When the (10$\bar{1}$0) surface plane of trigonal Al$_{5}$GaN$_{6}$ in P31m, trigonal (14.1 Å thick film) is calculated with PET-MAD-S 1.6 (machine-learned potential), the γ$_{surf}$ is 2.46 J m-2.

When BeZn3S4 in P-43m is calculated with GGA-PBE, the ρ$_{calc}$ is 3.716 g/cm^3, the average nearest-neighbor distance is 2.225 Å, the a-axis lattice constant is 5.301 Å, the average nearest-neighbor distance around Be (CN = 4) is 2.151 Å and the average nearest-neighbor distance around Zn (CN = 4) is 2.348 Å.

We ran PBE+D3(BJ) on monoclinic VHfS$_{4}$ in P2/m, monoclinic and found that its magnetization M is 0.17 μB/atom.

When trigonal Al$_{5}$BN$_{4}$P$_{2}$ in P3m1, trigonal is calculated with DFT-LDA, the a-axis lattice constant is 3.175 Å and the cell parameter along the c axis is 16.19 Å.

When Au2CuSn3 in P-31m is calculated with r²SCAN, the D(E) averaged from about 0.4 eV below to about 0.4 eV above E$_{F}$ is 0.332 states/eV per atom.

When a 2D slab of orthorhombic MoWSe$_{4}$ in Pmmn, orthorhombic (2 layers thick) is calculated with PBE+D3(BJ), the ionisation energy is 5.00 eV.

When a 2D slab of ZrSe$_{2}$ is calculated with RPBE, the ionisation energy is 5.43 eV.

When a neutral missing As atom ($\mathrm{v_{As}}$) in lautite (CuAsS) in Pnma, orthorhombic (24-atom cell, chemical potentials of the pure elements) is calculated with r²SCAN (remark: doubtful: it includes the strain energy of another functional's geometry), the defect formation enthalpy ΔH$_{f}$ is 1.46 eV.

We ran SCAN on the neutral In self-interstitial ($\mathrm{In_{i}}$) in tetragonal Al$_{2}$InAsSb$_{2}$ in I$\bar{4}$m2, tetragonal (30-atom cell, chemical potentials of the pure elements) (remark: doubtful: it includes the strain energy of another functional's geometry) and found that its defect formation enthalpy ΔH$_{f}$ is 2.66 eV.

We ran r²SCAN on Co incorporated on the Fe sublattice ($\mathrm{Co_{Fe}}$) in beta-FeB (6.25% Co substitution) and found that its D(E) averaged from about 0.4 eV below to about 0.4 eV above E$_{F}$ is 0.576 states/eV per atom, its spin polarization P close to the Fermi level is -34.99 %, its net spin magnetic moment per cell is 28.66 Bohr magnetons and its largest atomic spin magnetic moment is 2.086 Bohr magnetons.

We ran vdW-DF-C09 on rhombohedral C in R$\bar{3}$m, rhombohedral and found that its mean atomic volume is 8.7 Å³/atom. In experiments on C (Fd-3m), the volume is 5.67 Å³/atom (293 K, diffraction).

When the (001) surface of Pt2GeSi in P21/c (3.7 Å film) is calculated with DFT-LDA, the workfunction is 5.11 eV.

We ran GGA-PBE on the (001) surface plane of monoclinic PdAs$_{2}$ in C2/c, monoclinic (10.6 Å thick film) (remark: doubtful: it includes the strain energy of another functional's geometry) and found that its γ$_{surf}$ is 1.13 J m-2.

We ran vdW-DF-C09 on a 2D slab of tetragonal Ag$_{4}$BrClI$_{2}$ in I4mm, tetragonal (2 layers thick) (remark: doubtful) and found that its ionisation energy is 6.36 eV.

We ran DFT-LDA on a neutral Cd antisite on the Mg site ($\mathrm{Cd_{Mg}}$) (site 2 of 2) in rhombohedral Zn$_{2}$CdMg$_{2}$O$_{5}$ in R3m, rhombohedral (30-atom cell, chemical potentials of the pure elements) (remark: doubtful: it includes the strain energy of another functional's geometry) and found that its defect formation enthalpy ΔH$_{f}$ is 3.17 eV.

We ran GGA-PBEsol on orthorhombic V$_{2}$Nb$_{3}$N$_{5}$ in Amm2, orthorhombic and found that its D(E) averaged from about 0.2 eV below to about 0.2 eV above E$_{F}$ is 0.148 states/eV per atom.

We ran GGA-PBEsol on a thin (001)-oriented layer of Sn$_{4}$Au (thickness ≈ 10 Å, Pd substituted for the outermost Sn) and found that its calculated band-gap energy is 0.00 eV.

We ran GGA-PBE on the (100) surface plane of tetragonal NbTiO$_{4}$ in I$\bar{4}$m2, tetragonal (5.9 Å thick film) and found that its workfunction is 3.72 eV.

We ran DFT-LDA on a neutral Si vacancy (site 3 of 8) in HfTi2WSi8 in Pm (24-atom cell) and found that its D(E) averaged from about 0.4 eV below to about 0.4 eV above E$_{F}$ is 0.316 states/eV per atom.

When the (010) surface plane of monoclinic VTiSi$_{4}$ in P2$_{1}$/m, monoclinic (5.3 Å thick film) is calculated with r²SCAN (remark: doubtful: it includes the strain energy of another functional's geometry), the γ$_{surf}$ is 1.68 J m-2.

When HfTaCN in R3m is calculated with GGA-PBE, the D(E) averaged from about 0.4 eV below to about 0.4 eV above E$_{F}$ is 0.277 states/eV per atom.

We ran HSE on a (10-11) film of Sb (about 11 Å thick, with Bi for the outermost Sb) (remark: doubtful: this k-mesh is coarse for a metal) and found that its workfunction is 4.19 eV.

When the (11$\bar{2}$0) surface plane of rhombohedral Ga$_{3}$In$_{2}$As$_{4}$Sb in R3m, rhombohedral (8.4 Å thick film) is calculated with GGA-PBEsol, the ionisation energy is 4.87 eV.

When the (111) surface plane of vacancy-ordered double perovskite TiRb$_{2}$Cl$_{6}$ in Fm$\bar{3}$m, cubic (11.8 Å thick film) is calculated with HSEsol, the calculated min. direct gap is 3.557 eV.